| Formula | Symmetry | System | Functional | Remark | Result | lab value |
|---|---|---|---|---|---|---|
| rock-salt lead telluride | Fm-3m | substitutional silver on the lead site, 1 in every 16 substituted | DFT-r2SCAN | - | calculated largest spacing between adjacent energy levels near the Fermi level 0.887 eV; calculated energy gap between occupied and unoccupied states 0.000 eV | undoped PbTe (Fm-3m): band gap = 0.3 eV (approximate) |
| SnPS3 | Pc | - | DFT (LDA) | - | calculated largest spacing between adjacent energy levels near the Fermi level 1.985 eV; calculated energy gap between occupied and unoccupied states 1.985 eV | - |
| coesite (silica) | - | substitutional silver on the silicon site (site 1 of 2), 1 in every 8 substituted | DFT-r2SCAN | - | calculated largest spacing between adjacent energy levels near the Fermi level 4.537 eV; calculated energy gap between occupied and unoccupied states 0.778 eV | undoped SiO2 (amorphous, fused silica): band gap = 9.0 eV (298 K) |
| Al4P3Sb | R3m | - | DFT-HSE06 | - | calculated largest spacing between adjacent energy levels near the Fermi level 0.785 eV; calculated energy gap between occupied and unoccupied states 0.785 eV | - |
| monoclinic Al4As4GaSb | Cm | - | DFT-HSE06 | - | calculated largest spacing between adjacent energy levels near the Fermi level 0.944 eV; calculated energy gap between occupied and unoccupied states 0.944 eV | - |
| orthorhombic GeO8Si3 | Cmmm | substitutional antimony on the silicon site (site 2 of 2), 1 in every 6 substituted | DFT-PBEsol | - | calculated largest spacing between adjacent energy levels near the Fermi level 2.029 eV; calculated energy gap between occupied and unoccupied states 0.000 eV | - |
| monoclinic MgO2Zn | P2 | - | DFT-PBEsol | - | calculated largest spacing between adjacent energy levels near the Fermi level 1.891 eV; calculated energy gap between occupied and unoccupied states 1.891 eV | MgO2Zn (alloy, P63mc): band gap = 4.5 eV (film) |
| Cd4S3Se | P3m1 | neutral Cd vacancy (site 1 of 4), 32-atom cell | HSE03 | doubtful: the moment doesn't fit the electron count, so bands are partly filled on this k-mesh | calculated largest spacing between adjacent energy levels near the Fermi level 1.480 eV; calculated energy gap between occupied and unoccupied states 0.000 eV; total spin magnetic moment of the cell 1 μB; maximum site-projected spin moment 0.268 μB | - |
| InGaSSe | P3m1 | neutral Se vacancy (next to 3 Ga), 32-atom cell | PBE0 | - | calculated largest spacing between adjacent energy levels near the Fermi level 1.171 eV; calculated energy gap between occupied and unoccupied states 1.171 eV | - |
| PbBr2 | P63mc | neutral Br-on-Pb antisite, 24-atom cell | rev-vdW-DF2 | - | calculated largest spacing between adjacent energy levels near the Fermi level 1.819 eV; calculated energy gap between occupied and unoccupied states 0.201 eV | undoped PbBr2 (Pnma): band gap = 4.1 eV (8 K, two-photon excitation spectroscopy) |
| monoclinic Al3As5In2 | Cm | neutral indium vacancy, 30-atom simulation cell | HSE03 | - | calculated largest spacing between adjacent energy levels near the Fermi level 1.006 eV; calculated energy gap between occupied and unoccupied states 0.000 eV | - |
| tetragonal Ba2BrClF2 | P4mm | neutral hydrogen in an interstitial position, 24-atom simulation cell | HSE06@PBE | doubtful | calculated largest spacing between adjacent energy levels near the Fermi level 2.954 eV | - |
| orthorhombic Al2GaP3 | C222 | - | DFT-PBE | - | calculated largest spacing between adjacent energy levels near the Fermi level 1.610 eV; calculated energy gap between occupied and unoccupied states 1.610 eV | - |
| hexagonal As2S3Y4 | P-6m2 | substitutional hafnium on the yttrium site (10-fold site), 1 in every 12 substituted | DFT-r2SCAN | doubtful: the k-points may have missed a band edge, or a crossing of bands | calculated largest spacing between adjacent energy levels near the Fermi level 0.204 eV | - |
| B1 zinc oxide | - | - | HSE06@PBE | - | calculated largest spacing between adjacent energy levels near the Fermi level 2.385 eV; calculated energy gap between occupied and unoccupied states 2.385 eV | ZnO (phase not stated): band gap = 3.2 eV (probably optical gap) |
| tetragonal GeMg2N4Si | I-4 | neutral silicon vacancy, 40-atom simulation cell | HSE06@PBE | - | calculated largest spacing between adjacent energy levels near the Fermi level 1.764 eV; calculated energy gap between occupied and unoccupied states 1.646 eV; total spin magnetic moment of the cell 4 μB; maximum site-projected spin moment 0.284 μB | - |